Calculated properties

Formula & Space group & System & Method & V/N [Å3/atom] & observed \\
\hline
Ta$_{2}$V$_{4}$O$_{9}$ & P-3c1 & - & DFT (r2SCAN) & 11.0 & - \\
Ca$_{2}$SeS & P3m1 & - & r2SCAN+rVV10 & 24.4 & - \\
Y$_{2}$RhGe$_{6}$ & Cmce & - & DFT (r2SCAN) & 19.7 & - \\
MgAl$_{2}$SiN$_{4}$ & I-42m & - & DFT (r2SCAN) & 10.5 & - \\
Zr$_{5}$CuHg$_{4}$ & P4/m & spin polarization neglected & DFT (r2SCAN) & 20.4 & - \\
FeCo$_{2}$Ni & F-43m & - & DFT (r2SCAN) & 11.2 & - \\
BaSc$_{8}$As$_{4}$Se$_{6}$ & P2/m & - & DFT (r2SCAN) & 23.6 & - \\
wulfenite (PbMoO$_{4}$) & I4$_{1}$/a & - & DFT (r2SCAN) & 15.0 & volume = 14.88 Å³/atom (diffraction) \\
NiAu$_{7}$ & Fm-3m & - & revTPSS & 16.2 & - \\
CaPbScTaO$_{6}$ & R3 & - & DFT (r2SCAN) & 13.0 & - \\
Ac2MgSiN4 & Pnma & - & r2SCAN+rVV10 & 14.8 & - \\
In$_{4}$N$_{3}$ & P-4m2 & - & r2SCAN+rVV10 & 17.0 & - \\
W(N$_{3}$)$_{6}$ & P-3 & - & r2SCAN+rVV10 & 14.2 & - \\
Ir2TiAl & P4/mmm & - & DFT (r2SCAN) & 14.3 & - \\
TlSbO$_{2}$ & Pbcm & - & r2SCAN+rVV10 & 20.6 & - \\
CaYGaGeO$_{6}$ & Pm & - & DFT (r2SCAN) & 10.7 & - \\
NaY$_{4}$GaS$_{4}$ & I4/m & - & DFT (PBEsol) & 21.6 & - \\
LuThGe$_{2}$ & Cmcm & - & DFT (r2SCAN) & 24.9 & - \\
Pt$_{7}$AuSb$_{16}$ & R-3 & - & r2SCAN+rVV10 & 22.9 & - \\
KHf$_{2}$TiN$_{4}$ & R-3m & - & DFT (r2SCAN) & 12.7 & - \\
Tl8RuP7O16F16 & Amm2 & - & r2SCAN+rVV10 & 16.3 & - \\
Tl2Cu2SnSe4 & Ibam & - & r2SCAN+rVV10 & 24.8 & - \\
ScPt4 & P4/m & - & DFT (r2SCAN) & 15.7 & - \\
Y$_{2}$Zr$_{4}$C$_{5}$ClF & R3m & - & r2SCAN+rVV10 & 14.8 & - \\